First-principles data

| compound | symmetry | case | expt. | theory | remark | result |
|---|---|---|---|---|---|---|
| A15 niobium stannide | Pm-3n | Pb substituting for Sn (PbSn), 1 of 8 replaced | - | LDA | doubtful | mean density of states in a window of roughly ±0.4 eV centred on E_F 1.059 states/eV per atom |
| Al3InAsSb3 | R3m | - | - | PBE | doubtful: it includes the strain energy of another functional's geometry | alloy formation enthalpy from the P-43m parent compounds Al4AsSb3 and In4AsSb3 9.439 meV atom⁻¹ |
| PbSiGe2 | P3m1 | neutral Si-on-Ge antisite (next to 1 Pb and 3 Si), 32-atom cell | - | r2SCAN | - | mean outward displacement of first-shell atoms from the defect site -0.038 Å; largest displacement magnitude among host-lattice atoms 0.045 Å |
| chalcopyrite copper aluminum telluride | - | (110) surface, slab thickness = 4.3 Å | - | PBE | - | electron affinity χ 3.62 eV |
| tin(II) fluoride | P41212 | (001) surface, slab thickness = 6.3 Å | - | SevenNet-0 (machine-learned potential) | - | surface energy per unit area 0.30 J m⁻² |
| HfTi4N5 | R-3m | - | - | r2SCAN | - | lattice parameter along the a axis 3.046 Å; c-axis lattice parameter 37.08 Å |
| half-Heusler LuNiSb | F-43m | Sc substituting for Lu, 1 in 8 | - | PBEsol | - | lattice parameter along the a axis 6.166 Å; mean distance between the dopant and its 4 nearest neighbours 2.630 Å; ΔV/V (per-atom volumes) -0.812 % |
| BC8 germanium | - | - | - | GFN1-xTB (tight binding) | - | mean density of states in a window of roughly ±0.4 eV centred on E_F 0.204 states/eV per atom |
| SiC | R3m | (11-20) surface, 6.2 Å film | SiC (phase not stated): mean surface energy 2.8 J/m² (ceramic) | PBEsol | - | surface energy per unit area 2.82 J m⁻² |
| Ti2CN | R-3m | (11-20) surface, 7.6 Å film | - | WC | doubtful: it includes the strain energy of another functional's geometry | surface energy per unit area 3.53 J m⁻² |
| Hf1 S2 Se2 Sn1 | P3m1 | - | - | PBE+D3(BJ) | - | mean atomic volume 23.7 Å³ per atom |
| CsCl-type RuGa | - | - | - | r2SCAN | - | mean density of states in a window of roughly ±0.4 eV centred on E_F 0.739 states/eV per atom |
| thallium(I) arsenate | P63 | Sn substituting for As (SnAs), 1 of 4 replaced | - | AM05 | doubtful: it includes the strain energy of another functional's geometry | substitutional energy 2.08 eV |
| Ag1 La3 S7 Si1 | P63 | - | - | HSE06@PBE | - | computed widest band gap in the vicinity of the Fermi level 3.063 eV; computed occupied-unoccupied gap 3.063 eV |
| Cd1 Mg3 | Pm-3m | (111) surface, slab thickness = 7.6 Å | - | PBEsol | - | computed E_gap 0.00 eV |
| AlB2-type yttrium disilicide | - | - | - | PBE | - | mean density of states in a window of roughly ±0.4 eV centred on E_F 0.535 states/eV per atom |
| Pt1 S1 Se3 Sn1 | - | nanosheet | - | PBE | - | electron affinity χ 4.69 eV |
| monoclinic silver(I) carbonate | - | (001) surface, slab thickness = 9.8 Å | bulk Ag2CO3 (monoclinic, P21/m): band gap 2.5 eV | HSE06@PBE | - | computed E_gap 2.41 eV |
| TiTaO4 | I41md | Co substituting for Ti, 1 in 6 | - | r2SCAN | - | mean density of states in a window of roughly ±0.4 eV centred on E_F 0.239 states/eV per atom; degree of spin polarisation around E_F 55.77 %; total spin moment m_s of the cell 6.91 Bohr magnetons; largest on-site spin moment 2.533 Bohr magnetons |
| C2 Hf1 Si1 | R3m | - | - | RPBE | - | computed widest band gap in the vicinity of the Fermi level 1.324 eV; computed occupied-unoccupied gap 1.324 eV |
| Ag3 Au3 In2 | Pmm2 | - | - | r2SCAN+rVV10 | - | computed E_gap 0.00 eV |
| wurtzite GaN | P63mc | (10-10) surface, 8.4 Å film | electron affinity 4.06 eV ((10-10) face, scanning tunnelling spectroscopy in vacuum) | HSE06@PBE | - | electron affinity χ 3.87 eV |
| YSc4N5 | I4/m | - | - | r2SCAN | - | lattice parameter along the a axis 7.258 Å; c-axis lattice parameter 4.609 Å |
| C1 N2 Ta2 Ti1 | Pm | B substituting for C (BC), doped with 25% boron | - | PBEsol | - | mean density of states in a window of roughly ±0.4 eV centred on E_F 0.407 states/eV per atom |
| TiSiC2 | P3m1 | (11-20) surface, 4.9 Å film | - | HSE06 | - | computed E_gap 1.20 eV |
| Ge1 Sn1 Te2 | - | nanosheet | - | HSE06 | doubtful | electron affinity χ 3.06 eV |
| MoPt2-type WPt2 | - | Ta substituting for W (TaW), 1 of 9 replaced | - | r2SCAN | - | mean density of states in a window of roughly ±0.4 eV centred on E_F 0.481 states/eV per atom |
| Cd1 Mg1 S2 | R-3m | - | - | LDA | - | computed widest band gap in the vicinity of the Fermi level 1.149 eV; computed occupied-unoccupied gap 1.149 eV |
| B4N3As | Pmm2, orthorhombic | zinc on the boron site (next to 3 N), 1 out of 16 | - | GFN1-xTB (tight binding) | - | mean density of states in a window of roughly ±0.4 eV centred on E_F 0.050 states/eV per atom |
| Ga5AlP6 | P3m1 | Sn substituting for Ga (site 1 of 5), 20% Sn | - | B3LYP | doubtful | computed widest band gap in the vicinity of the Fermi level 0.649 eV; total spin moment m_s of the cell 0.500 Bohr magnetons; largest on-site spin moment 0.101 Bohr magnetons |
| Cu1 O4 Sn3 | P4mm | Ga substituting for Sn (GaSn) (site 3 of 3), 1 of 12 replaced | - | rev-vdW-DF2 | - | substitutional energy 0.07 eV |
| S1 Se3 Te2 Zn6 | P1 | - | - | HSEsol | doubtful: it includes the strain energy of another functional's geometry | alloy formation enthalpy from the P2 parent compounds Zn2SeTe and Zn2SeS 12.09 meV atom⁻¹ |